First-principles data

Within PET-OMat-S (machine-learned potential), SrCaMg4Ag8 (#123) is found to have a compression modulus of 54 GPa. Fe2Pd8Sb (C2/m) was studied in PET-OMat-S (machine-learned potential), where its compression modulus equals 143 GPa. Within r2SCAN meta-GGA, NiSi (#59) is found to have a compression modulus of 185 GPa. When NiSi (Pmmn) is measured, the bulk modulus is 162 GPa (powder, 300 K, diamond anvil cell XRD to 44 GPa). Cs2Hg3Sn2S8 (#2) was studied in r2SCAN meta-GGA, where its compression modulus equals 16 GPa. Within GGA-PBEsol, MgTiPdIn (#99) is found to have a compression modulus of 83 GPa. PtPdNi2 (R3m) was studied in GGA-PBEsol, where its compression modulus equals 229 GPa. Within PET-OMat-S (machine-learned potential), NiAuIn2 (#164) is found to have a compression modulus of 77 GPa. Within PET-OMAD-S (machine-learned potential), AgRh3Pt5 (#42) is found to have a compression modulus of 248 GPa. Ru5GeSi4 (#123) was studied in GGA-PBEsol, where its compression modulus equals 269 GPa. Sr4Te3 (#166) was studied in PET-OMat-S (machine-learned potential), where its compression modulus equals 23 GPa. BaCuGa2 (#63) was studied in PET-MAD-S 1.6 (machine-learned potential), where its compression modulus equals 54 GPa. Within GGA-PBEsol, Y2ZnGa3 (#156) is found to have a compression modulus of 81 GPa. FeNi4Al3 (#65) was studied in GGA-PBEsol (remark: not the ground state), where its compression modulus equals 178 GPa. Within PET-OMat-S (machine-learned potential), Mg2NiS2O2 (Cmmm) is found to have a compression modulus of 90 GPa. Within PET-OMat-S (machine-learned potential), Zn2Cd2S3Se (#25) is found to have a compression modulus of 57 GPa. Within GGA-PBEsol, In8P5As3 (#8) is found to have a compression modulus of 63 GPa. HfTi2AlN (#63) was studied in SevenNet-l3i5 (machine-learned potential), where its compression modulus equals 128 GPa. MgPbSSe (#10) was studied in MACE-MPA-0 (machine-learned potential), where its compression modulus equals 54 GPa. Within PET-MAD-S 1.6 (machine-learned potential), Ba2Mg2AsPH2 (#157) is found to have a compression modulus of 40 GPa. Within SevenNet-0 (machine-learned potential), Cd4MgS3Se2 (#8) is found to have a compression modulus of 47 GPa. TiPdAl (P63/mmc) was studied in MACE-MPA-0 (machine-learned potential), where its compression modulus equals 129 GPa. Zr2VFe3 (#194) was studied in MACE-MPA-0 (machine-learned potential), where its compression modulus equals 152 GPa. Within GGA-PBEsol, TiNi2Si6 (#164) is found to have a compression modulus of 147 GPa. Mg2Cd3S2Se3 (#8) was studied in GGA-PBEsol, where its compression modulus equals 53 GPa.